First-principles data

Compound	Symmetry	Method	Volume [Å³/atom]	experimental value
Ca2Sb	I4/mmm, No. 139	PET-OMat-S (machine-learned potential)	32.0	Ca2Sb (I4mm): volume = 30.04 Å³/atom (diffraction)
CsH4Na2O4Rb	Cm, No. 8	SevenNet-0 (machine-learned potential)	17.8	-
Bi3O14SbSn4	R-3m, No. 166	DFT-PBE	14.0	-
BrKO3	R3m, No. 160	DFT (LDA)	15.2	volume = 16.95 Å³/atom (diffraction)